TiVC2 in P4/mmm by MACE-MPA-0 (machine-learned potential) → bulk modulus B 314 GPa
Ba2SnZrO6 in P4/mmm by r2SCAN → bulk modulus B 161 GPa
Pb2GaSbO6 in P4/mmm by LDA → bulk modulus B 173 GPa
δ′-niobium mononitride in P6_3/mmc, starting from the NiAs-type structure by PET-OMat-S (machine-learned potential) → bulk modulus B 299 GPa; vs lab value: NbN (hexagonal epsilon-NbN, P63/mmc): bulk modulus = 373.3 GPa (ceramic, 300 K, ultrasonic interferometry)
SnCd2SeTe2 in P-3m1 by PET-OMat-S (machine-learned potential) → bulk modulus B 46 GPa
InGaPAs in Pmm2 by MACE-MPA-0 (machine-learned potential) → bulk modulus B 64 GPa
TiMoAl2 in Pmmm by EAM (force field) → bulk modulus B 70 GPa
IrNi in P4/mmm, same cell size and shape as CoNi by PET-OMat-S (machine-learned potential) → bulk modulus B 592 GPa
In2PSb in R3m by PET-OMat-S (machine-learned potential) → bulk modulus B 43 GPa
In2Ga2AlN5 in C222_1 by GFN1-xTB (tight binding) → bulk modulus B 90 GPa
Na2TaNbO6 in P4/m by PBE → bulk modulus B 135 GPa
alpha-tin in Fd-3m by rev-vdW-DF2 → bulk modulus B 33 GPa; vs lab value: bulk modulus = 42.6 GPa (α (diamond cubic))